Simulation summary

BaCeNi2Si2 in P-3m1 / PBE / net magnetic moment 0.00 μB/atom
FrGeCl3 in Cmc2_1 / r2SCAN+rVV10 / mass of the electrons' large polaron 1.170 mₑ / mass of the holes' large polaron 0.354 mₑ / Fröhlich coupling α of the electrons 3.05 / binding of the electrons' large polaron 76.7 meV / Fröhlich coupling α of the holes 1.96 / binding of the holes' large polaron 48.6 meV
Ni3In2S2 shandite / r2SCAN+rVV10, for the best-conducting or the mean polarisation (remark: above a zero of ε1 at 1.55 eV that is too damped to count) / energy of the lowest plasmon for the best-conducting or the mean polarisation 15.81 eV
paraelectric LiNbO3 in R-3c / HSE06 (remark: without LO-TO splitting) / highest zone-center phonon frequency 907 cm-1; vs observed: LiNbO3 (R-3): highest zone-centre phonon 738 cm⁻¹ (powder, Raman scattering)
BPO4 in Cm / HSE06 / formation energy -2.39 eV/atom
Rb2Ba2Pt in R-3m / r2SCAN+rVV10, for the best-conducting or the mean polarisation / energy of the lowest plasmon for the best-conducting or the mean polarisation 2.77 eV
GaAl3O6 in R3 / r2SCAN / net magnetic moment 0.00 μB/atom
elpasolite Cs2KScCl6 in Fm-3m / r2SCAN+rVV10 / density 2.96 g/cm³ / energy above competing phases -5 meV/atom / cohesive energy 3.94 eV/atom
YbInGa in P63mc / phonons alone in r2SCAN, at 300 K / mean free path of electrons at 300 K in r2SCAN 24.5 nm
KNbO3 in C2/m, window: 120 400 / r2SCAN / scattering efficiency of the strongest Raman line between 120 and 400 cm⁻¹ 37.7 10⁻⁹ per cm and steradian / scattering efficiency of all the Raman lines between 120 and 400 cm⁻¹, longitudinal ones aside 375.1 10⁻⁹ per cm and steradian / share of the strongest Raman line between 120 and 400 cm⁻¹ in the spectrum's area 3 % / highest vibration at Γ, without the longitudinal shift 890 cm⁻¹; vs observed: KNbO3 (orthorhombic perovskite, Amm2): highest zone-centre phonon 602 cm⁻¹ (ceramic, 300 K, Raman scattering)
Na2AuSb in Cmcm / PET-OMAD, Reuss's bound at 300 K (on a structure that the potential relaxed and DFT didn't) / Reuss bulk modulus at 300 K by a learned potential 25 GPa
ThZr2GeO8 in I-42m / an independent-particle absorption spectrum (r2SCAN, shifted to HSE06's gap) / electronic permittivity by independent particles 4.19 / long-wave birefringence by independent particles 0.085 / long-wave refractive index by independent particles 2.05 / birefringence at 589 nm, if that lies below the direct gap 0.092 / refractive index at 589 nm, if that lies below the direct gap 2.08 / spread of the onset of absorption between polarisations 0.08 eV
La2Be2O5 in C2/c / r2SCAN (remark: without LO-TO splitting) / highest zone-center phonon frequency 831 cm-1
Os3Be in P6_3/mmc / r2SCAN / net magnetic moment 0.00 μB/atom
La2ZnSnO6 in P2_1/c / r2SCAN / density 7.05 g/cm³ / energy above competing phases 19 meV/atom / cohesive energy 5.74 eV/atom
KLi3TiSe4 in P-43m, temperature: 600, doping: 21 / scattering in proportion to the density of states in r2SCAN with spin-orbit coupling / Seebeck coefficient with 10²¹ electrons per cm³ at 600 K, with scattering in proportion to the density of states -134 μV/K / Seebeck coefficient with 10²¹ holes per cm³ at 600 K, with scattering in proportion to the density of states 149 μV/K